{"compound": "CSi5", "space_group": "I-4m2", "method": "GGA-PBE", "formation energy [eV per atom]": 0.2}
{"compound": "Mg2Ge", "space_group": "I4/mcm", "experimental value": "Mg2Ge (Fm-3m): formation enthalpy = -115 kJ/mol (298 K, derived from thermodynamic data)", "method": "MACE-MPA-0 (machine-learned potential)", "formation energy [eV per atom]": -0.1}
{"compound": "Al4P3As", "space_group": "R3m", "method": "GGA-PBEsol", "formation energy [eV per atom]": -0.5}
{"compound": "Ti3Mo3Al2", "space_group": "R32", "method": "PET-OMat-S (machine-learned potential)", "formation energy [eV per atom]": -0.3}
{"compound": "WNbC2", "space_group": "Pmm2", "method": "GGA-PBE", "remark": "doubtful: it includes the strain energy of another functional's geometry", "formation energy [eV per atom]": -0.2}
{"compound": "Zr2CB", "space_group": "P-3m1", "method": "GGA-PBEsol", "formation energy [eV per atom]": -0.6}
{"compound": "Mo2GeSi", "space_group": "Fm-3m", "method": "GGA-PBEsol", "formation energy [eV per atom]": -0.1}
{"compound": "TiMo3", "space_group": "Cmmm", "method": "PET-MAD-S 1.6 (machine-learned potential)", "formation energy [eV per atom]": -0.1}
{"compound": "V3MoAl2N2", "space_group": "P3m1", "method": "r²SCAN", "formation energy [eV per atom]": -0.7}
{"compound": "TiCu", "space_group": "Pmma", "experimental value": "TiCu (P4/nmm): formation enthalpy = -22.2 kJ/mol, or -0.115 eV/atom (powder, calorimetry)", "method": "SevenNet-0 (machine-learned potential)", "remark": "doubtful: it relaxed to a cell whose proportions differ from the given one's by over 8%", "formation energy [eV per atom]": -0.1}
{"compound": "ScGa2AlN4", "space_group": "P-42m", "method": "LDA", "remark": "doubtful: it includes the strain energy of another functional's geometry", "formation energy [eV per atom]": -1.4}
{"compound": "RuPtAgTa", "space_group": "F-43m", "method": "r²SCAN", "formation energy [eV per atom]": -0.2}
{"compound": "YAg2B2C", "space_group": "I4/mmm", "method": "GGA-PBEsol", "formation energy [eV per atom]": -0.1}
{"compound": "chalcopyrite LiGaSe2", "method": "GGA-PBEsol", "formation energy [eV per atom]": -0.9}
{"compound": "IrCuAl2", "space_group": "P4/mmm", "method": "GGA-PBEsol", "formation energy [eV per atom]": -0.6}
{"compound": "LaAl2Ge2", "space_group": "P-3m1", "method": "PBE+D3(BJ)", "remark": "doubtful: it includes the strain energy of another functional's geometry", "formation energy [eV per atom]": -0.5}